Computed values

crystal & symmetry & case & theory & remark & result & expt. \\
\hline
zb-ZnO:Cd with Cd on 33.3% of cation sites & - & zero pressure, one Zn$_{32}$Cd$_{16}$O$_{48}$ SQS & PBEsol & not checked against measurements & a-axis lattice parameter 4.707 Å & - \\
nonpolar layered hexagonal GaN with its layers held flat and zinc substituting for 8.33% of the cations and oxygen for 8.33% of the anions & - & zero pressure, one Ga$_{44}$Zn$_4$N$_{44}$O$_4$ SQS & LDA & not checked against measurements & a-axis lattice parameter 3.284 Å; c 4.669 Å & - \\
polar orthorhombic (Pca21) ZrO$_2$ with Y on 6.25% of the cation sites and compensating vacancies on 1.56% of the O sites, with the dopants filling adjacent cation planes in turn, normal to the polar phase's b axis & - & Zr$_{30}$Y$_2$O$_{63}$ cell at its equilibrium lattice parameters & r2SCAN+rVV10 & - & a-axis lattice parameter 5.283 Å; unit-cell parameter b 5.076 Å; c 5.108 Å & - \\
B11 TiAu & - & - & r²SCAN & - & a-axis length 3.327 Å; lattice constant c 6.083 Å & a = 3.33 Å (TiCu type (B11), room-temperature phase) \\
layered hexagonal GaN alloyed with Ca and Hf (25% and 25% of the cation sublattice, respectively), flat layers imposed & - & zero pressure, one Ga$_{24}$Ca$_{12}$Hf$_{12}$N$_{48}$ SQS & PBEsol & not checked against measurements & a-axis lattice parameter 3.603 Å; c 4.652 Å & - \\
perovskite SrTiO$_3$ with 1 V_Ti + 2 V_O per 4 f.u. & - & lowest-energy config. found, stress = 0, SG Cm, pseudocubic a ≤ b ≤ c & LDA & not checked against measurements & cell length a 3.783 Å; b lattice parameter 3.818 Å; lattice constant c 3.978 Å; volume per formula unit 57.34 Å^3; mean interoctahedral B–X–B bond angle 166.1 deg; largest departure of a unit-cell angle from 90° 3.7 deg & - \\
w-GaN:Lu with Lu at 8.33% of cation sites & - & (0001) film, -2% epitaxial strain, one Ga$_{44}$Lu$_4$N$_{48}$ SQS supercell & LDA & not checked against measurements & a-axis lattice parameter 3.131 Å; c 5.236 Å & - \\
SrTiO3 & Pm-3m & cubic perovskite structure & PBEsol & in r2SCAN the structure is unstable, or nearly so, even before it's strained & a-axis length 3.892 Å & a = 3.913 Å (powder X-ray diffraction) \\
NiAl & Pm-3m & under a constant hydrostatic tension of 2 GPa & r²SCAN & - & a-axis length 2.871 Å & NiAl (β, ordered bcc, Pm-3m) at ambient pressure: a = 2.91 Å \\
polar orthorhombic (Pca21) ZrO2 with Mo on 12.5% of the cation sites and compensating vacancies on 6.25% of the cation sites & - & stress-free, one quasi-random Zr26Mo4O64 cell & r²SCAN & not checked against measurements & a-axis lattice parameter 5.336 Å; unit-cell parameter b 5.051 Å; c 5.106 Å & - \\
Zr-doped wurtzite AlN with Zr on 6.25% of cation sites and charge-compensating vacancies on 2.08% of cation sites & - & (0001) film, -1% epitaxial strain, one Al$_{44}$Zr$_3$N$_{48}$ SQS supercell & r²SCAN & not checked against measurements & a-axis lattice parameter 3.121 Å; c 4.999 Å & - \\
w-Al$_{0.67}$Sc$_{0.33}$N:In with In at 4.17% of cation sites & - & zero pressure, one Al$_{30}$Sc$_{16}$In$_2$N$_{48}$ SQS & r2SCAN+rVV10 & not checked against measurements & a-axis lattice parameter 3.278 Å; c 5.030 Å & - \\
LuPt$_2$Si$_2$ & I4/mmm, no. 139 & - & r²SCAN & - & a-axis length 4.141 Å; lattice constant c 9.752 Å & a = 4.095, c = 9.939 Å (diffraction) \\
rock salt GaN & - & at the equilibrium lattice parameters & r2SCAN+rVV10 & - & a-axis lattice parameter 4.209 Å & - \\
In-doped rocksalt Al$_{0.83}$Sc$_{0.17}$N with 4.17% of the cation sites substituted & - & zero pressure, one Al$_{38}$Sc$_8$In$_2$N$_{48}$ SQS & PBEsol & not checked against measurements & a-axis lattice parameter 4.163 Å & - \\
Hf-doped wurtzite AlN with Hf on 12.5% of cation sites and charge-compensating vacancies on 4.17% of cation sites & - & zero pressure, one Al$_{40}$Hf$_6$N$_{48}$ SQS & r²SCAN & not checked against measurements & a-axis lattice parameter 3.183 Å; c 4.968 Å & - \\
Ba5Al5Sn & P-6m2 & - & r²SCAN & - & a-axis length 6.083 Å; lattice constant c 11.199 Å & a = 6.051, c = 11.09 Å (diffraction) \\
ScOs$_3$B$_4$ & Cmcm, no. 63 & a < c < b & r²SCAN & - & a-axis length 2.947 Å; b-axis lattice constant 11.801 Å; lattice constant c 9.816 Å & a = 2.95, b = 11.797, c = 9.819 Å (diffraction, on the paper's own axes) \\
polar orthorhombic (Pca21) ZrO2 with Cr on 18.8% of the cation sites and compensating vacancies on 4.69% of the O sites & - & stress-free, one quasi-random Zr26Cr6O61 cell & PBEsol & not checked against measurements & a-axis lattice parameter 5.183 Å; unit-cell parameter b 5.032 Å; c 5.050 Å & - \\
anatase TiO$_2$ co-doped with 1 Y substituting for Ti and 1 interstitial H per 8 formula units & - & most stable arrangement identified, P1 cell fully relaxed at 0 GPa, ideal anatase axis convention with a ≤ b & PBEsol & not checked against measurements & cell length a 3.766 Å; b lattice parameter 3.800 Å; lattice constant c 10.081 Å; volume per formula unit 36.06 Å^3; largest departure of a unit-cell angle from 90° 0.7 deg & - \\
Zr4Al3 & P6/mmm & - & RPBE & - & a-axis length 5.4832 Å; lattice constant c 5.4354 Å & a = 5.433, c = 5.39 Å (Z) \\
Y-substituted anatase TiO$_2$ with 2 Y on the Ti sublattice and 1 vacancy on the O sublattice per 12 f.u. & - & most stable arrangement identified, P1 cell fully relaxed at 0 GPa, ideal anatase axis convention with a ≤ b & PBEsol & not checked against measurements & cell length a 3.786 Å; b lattice parameter 3.884 Å; lattice constant c 10.018 Å; volume per formula unit 36.82 Å^3; largest departure of a unit-cell angle from 90° 0.4 deg & - \\
Heusler Cu$_2$HfAl & Fm$\bar{3}$m, no. 225 & - & r²SCAN & - & a-axis length 6.1604 Å & a = 6.172 Å (L2_1 (Heusler)) \\
w-BeO:Zn with Zn at 4.17% of cation sites & - & zero pressure, one Be$_{46}$Zn$_2$O$_{48}$ SQS & r²SCAN & not checked against measurements & a-axis lattice parameter 2.715 Å; c 4.409 Å & - \\